At the r2SCAN meta-GGA level, Ge2Sn2S3Se (space group R3m) (+1.12% shear strain between [1-100] and [0001]) (remark: doubtful: it relaxed to a cell whose proportions differ from the given one's by over 8%; without LO-TO splitting) shows a top optical phonon of 267 cm⁻¹.

According to DFT (PBEsol), Hf6ScInN2 (space group Amm2) has an energy of formation of -0.8 eV per atom.

According to N12, LiTlS (space group P3m1) has an energy of formation of -0.6 eV per atom.

At the PBE0-1/3 level, Ba2SeH2 (space group P-3m1) (on the lattice of Sr2SeH2) shows a computed smallest direct gap of 4.042 eV.

At the MACE-MPA-0 (machine-learned potential) level, LaPt2CuSi2 (space group P-3m1) shows an energy of formation of -0.9 eV per atom.

At the HSE12s level, PdGe (space group P2_13) (10 GPa) shows a volume of 15 Å³ per atom. Experiment gives PdGe (Pnma) at ambient pressure a volume of 15.75 Å³/atom (diffraction).

At the PET-MAD-S 1.6 (machine-learned potential) level, SnSi11 (space group P3m1) shows a shear modulus (Hill average) of 49.72 GPa, a Young's modulus (Hill average) of 124.0 GPa, an elastic constant C11 of 150.2 GPa, an elastic constant C12 of 51.17 GPa, an elastic constant C13 of 36.52 GPa and an elastic constant C33 of 186.9 GPa.

At the vdW-DF2 level, Ni6InSb (space group P-6m2) shows a lowest optical phonon at the zone centre (negative if imaginary) of 78.50 cm⁻¹.

At the r2SCAN meta-GGA level, ordered In0.25Al0.75P (space group Pmm2) shows a computed band gap of 1.8 eV.

At the r2SCAN+D3(BJ) level, Sr2ZrPdO6 (space group Fm-3m) shows an energy of formation of -2.7 eV per atom.

According to DFT (PBEsol), NaK3TiS4 (space group P-43m) has a volume of 43 Å³ per atom.

According to DFT (PBEsol), ZnS (space group P3m1) has a lowest optical phonon at the zone centre (negative if imaginary) of 27.40 cm⁻¹, a mean electronic relative permittivity of 6.083, a long-wavelength refractive index (mean over directions) of 2.466 and a birefringence (extraordinary less ordinary index) of 0.004. Experiment gives ZnS (cubic, F-43m) an electronic permittivity of 5.13. Experiment gives ZnS (wurtzite, P63mc) a size of the birefringence of 0.004 (single crystal, at 1400 nm). Experiment gives ZnS (β, F-43m) a refractive index of 2.3 (300 K).

At the DFT (PBEsol) level, Hf3Zn (space group P4/mmm) shows a resistivity at 300 K of 39 μΩ cm.

According to DFT (PBEsol), Hf2N2Se (space group Immm) has a bulk modulus of 137 GPa.

According to ωB97X, BaLaNO (space group R3m) (+1.5% (10-10) biaxial strain, out-of-plane dimension fixed) has a computed band gap of 6.8 eV.

According to r2SCAN meta-GGA, YSc4AlN6 (space group P-3m1) has a mean electron mass of 0.28 electron masses.

According to DFT (PBEsol), Mg2Cd3ZnS6 (space group P-4m2) has a lowest optical phonon at the zone centre (negative if imaginary) of 39.84 cm⁻¹, a mean electronic relative permittivity of 5.430, a mean lattice thermal conductivity at 300 K of 9.378 W/(m K), a lattice thermal conductivity across the c axis at 300 K of 10.47 W/(m K), a lattice thermal conductivity along the c axis at 300 K of 7.204 W/(m K) and a mean lattice thermal conductivity at 300 K with a single isotope of each element of 9.676 W/(m K).

At the DFT (PBEsol) level, GeSi2C3 (space group Cm) shows a lattice constant a of 10.44 Å, a lattice constant b of 3.130 Å, a lattice constant c of 4.575 Å, a density of 4.056 g/cm³, a mean distance to the nearest neighbour of 1.761 Å and a β of the conventional cell of 115.4 °.

At the MACE-MPA-0 (machine-learned potential) level, BaSrInAsO6 (space group F-43m) shows an energy of formation of -2.2 eV per atom.

At the PET-OMAD-S+D3(BJ) (machine-learned potential) level, ScCl2Br (space group C2/m) shows a volume of 25 Å³ per atom.

According to DFT (PBEsol), MgTaAu2 (space group P4/mmm) has an elastic Debye temperature of 245.2 K.

According to r2SCAN+D3(BJ), CdAu2GeS2Se2 (space group C2) has a hole mass (harmonic mean over directions) of 0.501 m_e.

At the HSE06 hybrid DFT level, GdPd2In (space group Fm-3m) ((001) in-plane biaxial strain of +2%) shows a density of states within about 0.2 eV of the Fermi level of 0.482 states/eV per atom, a spin polarisation near the Fermi level of -4.39 %, a largest spin moment on one atom of 7.125 μB, an energy relative to the unstrained cell of 7.198 meV/atom and a mean in-plane stress, positive in tension of 2.598 GPa.

According to DFT (PBEsol), Na2Li2SnO4 (space group C2/m) (+3% [100] uniaxial strain) has an energy relative to the unstrained cell of 3.509 meV/atom and a uniaxial stress, positive in tension of 3.159 GPa.

At the HISS+SOC level, Au2CaSnSe2Te2 (space group C2) (remark: doubtful: the cells may differ in a second way, such as a distortion that only some of them made, so their differences needn't come from the stated change) shows a computed smallest direct gap of 2.335 eV.

According to HSE06 hybrid DFT, Ru2N (space group R-3m) (8 GPa) has a volume of 11 Å³ per atom.

At the r2SCAN+D3(BJ) level, GeBiTe3 (space group R-3) (lattice fixed to that of GeSbTe3) (remark: without LO-TO splitting) shows a top optical phonon of 293 cm⁻¹.

At the r2SCAN+D3(BJ) level, Li2HfCl6 (space group P-31m) (on the lattice of Li2HfBr6) (remark: without LO-TO splitting) shows a top optical phonon of 319 cm⁻¹.

According to DFT-LDA, ScSbSe (space group I4/mmm) (remark: doubtful: the k-mesh, or the interpolation on it, may be too coarse) has a density of states within about 0.2 eV of the Fermi level of 0.090 states/eV per atom.

According to DFT (PBEsol), Zr2TiPt3GeSi2 (space group Imm2) has a longitudinal speed of sound in a polycrystal of 5.186 km/s, a transverse speed of sound in a polycrystal of 2.662 km/s and an elastic Debye temperature of 337.7 K.

At the PBEsol+DMFT level, CoNi5Al2 (space group I4/mmm) shows a computed band gap of 0.0 eV.

According to r2SCAN meta-GGA, CaCu2GeS4 (space group I222) has a hole mass (harmonic mean over directions) of 0.895 m_e.